DFT results

DFT-HSE06 run on KN2P (Fd-3m) (remark: without LO-TO splitting) finished: highest optical phonon frequency at Γ = 1351 cm⁻¹
DFT-HSE06 run on CN2Nb2W (Amm2) finished: volume per atom = 10.6 Å³ per atom
DFT-PBEsol run on Co3Ga4Ti (P4/mmm) finished: minimum optical phonon frequency ω_min at the Γ point (imaginary modes negative) = 91.92 cm⁻¹
LDA+U run on O3Ti (P6_322), in the IrO3 lattice (remark: doubtful: the run may have ended in a false, metastable or unconverged electronic or spin state) finished: net magnetic moment μ = 0.00 μ_B/atom
DFT-PBEsol run on tetragonal zircon bismuth orthovanadate (I4_1/amd), +2.25% (001) biaxial strain finished: volume per atom = 14.7 Å³ per atom; vs experiment: unstrained BiVO4 (I41/amd): volume = 14.63 Å³/atom (diffraction)
DFT (LDA) run on CoF6Sn (R-3) (remark: doubtful: it relaxed to a cell whose proportions differ from the given one's by over 8%) finished: volume per atom = 11.5 Å³ per atom; vs experiment: volume = 13.65 Å³/atom (diffraction)
PET-OMat-S (machine-learned potential) run on Hf4IrAu (P4/mmm) finished: volume per atom = 19.8 Å³ per atom
vdW-DF run on K2Li2Se4Ti (C222), sheared by +0.75% between the [100] and [001] axes finished: E_strain = 0.060 meV per atom, shear stress σ_s = 0.087 GPa
DFT-HSE06 run on AsI5Sn4 (C2/m) finished: minimum optical phonon frequency ω_min at the Γ point (imaginary modes negative) = -44.24 cm⁻¹
DFT (LDA) run on GeHfSi3Ti (C2) finished: calculated E_gap = 0.00 eV
DFT-r2SCAN run on Ru2WZn (Fm-3m) finished: cell parameter a = 6.077 Å, ρ = 13.36 g cm⁻³, avg. NN distance r_NN = 2.632 Å, shortest W nearest-neighbour distance = 2.632 Å, d_max from W to its first coordination shell = 2.632 Å
DFT (LDA) run on B6MgNb2 (P6/mmm) finished: calculated E_gap = 0.00 eV
DFT-r2SCAN run on HfPt5 (Cmmm) finished: ρ = 20.12 g cm⁻³, avg. NN distance r_NN = 2.782 Å, cell parameter a = 3.951 Å, lattice parameter b = 12.03 Å, cell parameter along the c axis = 4.007 Å, avg. NN distance at the Pt site (12 neighbors) = 2.824 Å
vdW-DF-cx run on Sc3Ir2In3 (P-62m), on the lattice of Ti3Ir2In3 finished: density of states within about 0.2 eV of the Fermi energy = 0.598 states/eV per atom
DFT-PBEsol run on Cd2ORb2Se2 (C2/m) finished: m_h* (harmonic average over directions) = 0.537 m₀, G_Hill = 13.90 GPa, VRH Young's modulus = 35.34 GPa, Poisson's ratio (Hill) = 0.271, longitudinal acoustic velocity (polycrystalline average) = 2.945 km/s, polycrystalline transverse sound velocity = 1.649 km/s
SCAN run on BaCaSr2Te4 (Cmmm) finished: volume per atom = 37.8 Å³ per atom
DFT-PBEsol run on K2Li2ThS4 (C2/m) finished: θ_D from elastic constants = 250.2 K
DFT-r2SCAN run on AlLiPdTi (F-43m) finished: m_h* (harmonic average over directions) = 1.052 m₀
PET-OMat-S (machine-learned potential) run on CdIn2Sr3 (P4/mmm) finished: volume per atom = 33.9 Å³ per atom
DFT (LDA) run on S4Se4TaTi3 (P3m1) finished: density of states within about 0.4 eV of the Fermi energy = 0.597 states/eV per atom
DFT-PBEsol run on BaLa2Mg3 (P4/mmm), -3% [110] uniaxial strain finished: volume per atom = 32.1 Å³ per atom
MS-PBEl run on AgAu3 (Pmm2) finished: density of states within about 0.2 eV of the Fermi energy = 0.305 states/eV per atom, mean Fermi speed = 11.29 10⁵ m/s
rev-vdW-DF2 run on AgNi7 (Fm-3m) (remark: doubtful) finished: density of states within about 0.2 eV of the Fermi energy = 1.556 states/eV per atom
DFT-r2SCAN run on AgGa5Sc3 (P-62m) finished: density of states within about 0.2 eV of the Fermi energy = 0.421 states/eV per atom
DFT-HSE06 run on AuH5Rb2 (I4mm), +3.6% (001) biaxial strain finished: volume per atom = 21.1 Å³ per atom
PET-OMAD-S (machine-learned potential) run on AuO2Rb5Te (P4/mmm) finished: volume per atom = 33.0 Å³ per atom
HSE12s run on CrLiSe2 (R3m) (remark: without LO-TO splitting) finished: highest optical phonon frequency at Γ = 412 cm⁻¹
HISS run on AuGaSe2 (I-42d) finished: calculated E_gap = 0.59 eV
rev-vdW-DF2 run on ZnSe (P63/mmc) finished: calculated E_gap = 0.00 eV; vs experiment: ZnSe (cubic, F-43m): band gap = 2.67 eV (300 K)
DFT-r2SCAN run on AuMg2Ni (Fm-3m) (remark: without LO-TO splitting) finished: highest optical phonon frequency at Γ = 296 cm⁻¹
sX-LDA run on Cs2F5Ni (P4/mmm), -3.6% [001] uniaxial strain finished: net magnetic moment μ = 0.00 μ_B/atom
DFT-HSE06 run on CuSbSnTe (R3m) (remark: without LO-TO splitting) finished: highest optical phonon frequency at Γ = 208 cm⁻¹